Simulation summary

compound & symmetry & system & lab value & theory & remark & result \\
\hline
Pb2MgWO6 (lead magnesium tungsten oxide) & Pa-3, cubic & - & - & r²SCAN & - & ΔHf -2.09 eV atom⁻¹ \\
MgInAl2As3Se & Pmm2, orthorhombic & - & - & HSE & - & theoretical min. direct gap 1.80 eV; bandgap calculated with spin–orbit coupling (SOC) 1.71 eV; mass per unit volume 4.11 g cm⁻³; energy relative to competing phases 75 meV atom⁻¹ \\
Y4Ni3ZrO14 & R-3m & - & - & r²SCAN+U & - & mean atomic volume 11.3 A^3/atom \\
Al3AsP2 & I-4m2, tetragonal & carriers: electrons & - & full matrix elements in PBEsol, on HSE06's bands & - & mobility of electrons from a full-matrix-element calculation 620 cm2/V·s \\
Sr4Ta3VO12 (strontium tantalum vanadium oxide) & I41/a, tetragonal & - & - & r²SCAN & the magnetic order is undecided & maximum on-site magnetic moment 1.90 μ_B; volume magnetization μ0M 0.00 T \\
beta-Sr2SiO4 & P21/c, monoclinic & - & formation enthalpy = -2329 kJ/mol (monoclinic) & r²SCAN & - & ΔHf -3.30 eV atom⁻¹ \\
SrZnOTe & P63mc, hexagonal & carriers: holes & - & PBEsol, with the gap widened to HSE06's & - & ion-clamped dielectric constant (Eg increased to the HSE06 value) 5.5; ε_static (Eg widened to the HSE06 value) 12.0 \\
ScBO3 & Cmcm, orthorhombic & - & ScBO3 (R-3c): volume = 9.93 Å³/atom (diffraction) & r²SCAN & - & mean atomic volume 10.4 A^3/atom \\
chalcopyrite BeSiAs2 & - & - & - & r²SCAN & - & κL along a at 300 K (BTE, r2SCAN) 123.16 W/(m K); r2SCAN lattice thermal conductivity κL in the b direction at 300 K from the phonon Boltzmann equation 123.16 W/(m K); κph ∥ c (300 K, BTE, r2SCAN) 124.72 W/(m K); Λ at κ_cum/κL = 0.5 (r2SCAN phonon BTE, 300 K) 383.0 nm; isotope-pure κph at T = 300 K, averaged over directions (BTE, r2SCAN) 124.88 W/(m K); relative weight of four-phonon processes in the scattering of heat-conducting phonons at 300 K (r2SCAN Boltzmann transport) 14.0 % \\
Na5Tb4Si4O16F & I-4, tetragonal & - & - & r²SCAN & - & mean atomic volume 12.1 A^3/atom \\
Ag2NiTeO6 & Imma, orthorhombic & - & - & r²SCAN+U & - & mass per unit volume 6.63 g cm⁻³; energy relative to competing phases 104 meV atom⁻¹; N(EF) 0.19 per eV per atom \\
MnFeNi2B4 & Pm & (100) surface & - & r²SCAN & - & E_surf 2.26 J m-2 \\
YAuTe2 (yttrium gold telluride) & P3m1, trigonal & temperature: 900, bands: hse06, carriers: holes, doping: 19 & - & AMSET without the carriers' screening of phonons (r²SCAN's bands fitted to HSE06's, with spin-orbit coupling) & - & AMSET-calculated hole mobility μh at 900 K 28 cm2/V·s; hole mobility μh at 900 K along the second-highest-mobility axis (AMSET) 24 cm2/V·s; POP share of the total hole scattering rate at 900 K (pure crystal) 95 %; hole POP scattering rate at 900 K (undoped crystal) 132.8 per ps; AMSET carrier mobility at a p-type doping level of 10¹⁹ cm⁻³ and T = 900 K 27 cm2/V·s; AMSET electrical conductivity at 900 K for a hole concentration of 10¹⁹ cm⁻³ 43 S/cm \\
As2Te2Se & P21/c, monoclinic & - & As2Te2Se (amorphous): optical gap = 0.83 eV (298 K, photon energy where absorption coefficient is about 8 cm-1, optical transmission) & HSE & - & theoretical Eg 1.45 eV \\
Sn4PS2Cl & C2, monoclinic & (110) slab & - & r²SCAN+rVV10 & - & E_surf 0.38 J m-2 \\
TlCu3In7Te12I & R3, rhombohedral & (10-11) slab & - & r²SCAN+rVV10 & may be polar & E_surf 0.44 J m-2 \\